Calculated properties

We ran GGA-PBEsol on NbW2Al5 in P4/mmm and found that its calculated bandgap energy is 0.00 eV.
We ran HSE on zinc metasilicate in Pnma and found that its calculated bandgap energy is 5.83 eV.
When Mo2Re2S3Te5 in P3m1 (1 GPa) is calculated with r²SCAN+rVV10, the net magnetic moment μ is 0.11 μB per atom.
We ran SevenNet-l3i5 (machine-learned potential) on TiRuAl3 in P3m1 and found that its bulk modulus B_0 is 126 GPa.
We ran GGA-PBEsol on CaSiSeO6 in P312 and found that its lowest Γ-point phonon frequency excluding acoustic modes (imaginary reported as negative) is 190.5 cm^-1, its orientationally averaged electronic relative permittivity ε_r,∞ is 3.602, its n_∞ (orientational average) is 1.898 and its extraordinary minus ordinary refractive index is -0.196.
We ran GGA-PBEsol on ZrCo2NiSi5 in P3m1 and found that its volume is 13.9 Å³/atom.
When NbMoAs4 in P2/m is calculated with HSE, the volume is 17.2 Å³/atom.
We ran r²SCAN-L on LuCu6Se8 in Fm-3m and found that its density of states within about 0.4 eV of the Fermi energy is 0.337 states/eV per atom.
When CrCo3S4 in P-43m is calculated with PET-OMat-S (machine-learned potential) (remark: without LO-TO splitting), the highest phonon wavenumber at q = 0 (without LO–TO splitting) is 461 cm^-1.
When rutile ruthenia is calculated with GGA-PBEsol, the volume is 10.3 Å³/atom. Experimentally, it has a volume of 10.45 Å³/atom (diffraction).
We ran GGA-PBEsol on Co3CuAl4 in P2/m (+3.6% uniaxial strain along [001]) and found that its volume is 12.2 Å³/atom.
We ran GGA-PBEsol on AuScSe2 in P3m1 (remark: without LO-TO splitting) and found that its highest phonon wavenumber at q = 0 (without LO–TO splitting) is 245 cm^-1.
When Sn2Te2Se in Cmc21 (-2.25% strain applied along the [100] axis) is calculated with WC, the density of states within about 0.2 eV of the Fermi energy is 0.474 states/eV per atom.
When MgPtSn in F-43m is calculated with MACE-MPA-0 (machine-learned potential), the E_form is -0.68 eV per atom.
We ran r²SCAN+D3(BJ) on C6H12S2 in P-1 and found that its calculated bandgap energy is 2.45 eV.
When C6H9N3Te2 in P21 is calculated with r²SCAN+D3(BJ), the E_form is 0.02 eV per atom.
When HgIrF6 in R-3 is calculated with DFT-LDA, the volume is 12.2 Å³/atom.
We ran vdW-DF-C09 on BiCrO3 in R3c (remark: not the ground state) and found that its maximum atom-resolved spin moment is 2.743 μB. Experiment gives BiCrO3 (monoclinic distorted perovskite, C2/c) an ordered moment of 2.55 μB (powder, for Cr, neutron diffraction).
We ran rev-vdW-DF2 on V2Se in P4/nmm (+2.4% strain applied along the [001] axis) and found that its density of states within about 0.2 eV of the Fermi energy is 0.861 states/eV per atom, its strain energy is 1.775 meV/atom and its applied uniaxial stress (σ > 0 for tension) is 1.399 GPa.
We ran GGA-PBEsol on CuMnGaS3 in P1 (parallel spin alignment) and found that its volume is 19.0 Å³/atom.
When In3Ga3AsN5 in Pm is calculated with GGA-PBEsol, the volume is 15.5 Å³/atom.
We ran r²SCAN on MgCdZn2S4 in I-4m2 and found that its crystal density is 4.633 g/cm3, its avg. NN distance r_NN is 2.511 Å, its unit-cell edge length a is 5.245 Å, its lattice constant c is 10.31 Å and its ⟨d_NN⟩ (S site, 6-fold coordination) is 2.609 Å.
When disilver carbonate in P21/m (+2% strain applied along the [001] axis) is calculated with GGA-PBEsol (remark: doubtful: it relaxed to a cell whose proportions differ from the given one's by over 8%), the hole effective mass (harmonic mean over directions) is 1.065 m0, the strain energy is 0.428 meV/atom and the applied uniaxial stress (σ > 0 for tension) is 0.672 GPa.
We ran r²SCAN on Lu6In2O in Fm-3m and found that its unit-cell edge length a is 9.410 Å, its crystal density is 10.32 g/cm3, its avg. NN distance r_NN is 2.565 Å, its shortest In–neighbor distance in the first coordination shell is 3.327 Å and its distance from In to its farthest first-shell neighbor is 3.327 Å.
When Cr4N in Pm-3m is calculated with GGA-PBEsol, the volume is 10.4 Å³/atom.
We ran GGA-PBEsol on UPd2Sn3 in P6/mmm (remark: not the ground state) and found that its crystal density is 10.34 g/cm3, its avg. NN distance r_NN is 2.849 Å, its unit-cell edge length a is 5.918 Å, its lattice constant c is 4.274 Å and its ⟨d_NN⟩ (Sn site, 8-fold coordination) is 2.847 Å.
When IrPd3 in Pm-3m (on the lattice of IrRh3) is calculated with DFT-LDA (remark: doubtful), the density of states within about 0.2 eV of the Fermi energy is 1.221 states/eV per atom and the ⟨v_F⟩ is 3.555 10⁵ m/s.
When Co2Cu5Ni5 in C2/m is calculated with HSE, the calculated bandgap energy is 0.00 eV.
When Cr2Te2BrI in Pmm2 (spins antiparallel between neighbouring (110) planes) is calculated with r²SCAN+rVV10, the net magnetic moment μ is 0.00 μB per atom.
We ran r²SCAN on Ca2MgAg4In3 in P-4m2 and found that its volume is 23.7 Å³/atom.
We ran WC on BaZnBiH in P3m1 (cell parameters taken from SrZnBiH) and found that its calculated direct gap E_g,dir is 0.675 eV.
When Cs4Ca4AsPSb2 in Aem2 (at 4.5 GPa) is calculated with r²SCAN, the distance from Cs to its farthest first-shell neighbor is 4.583 Å and the volume change is -14.62 %.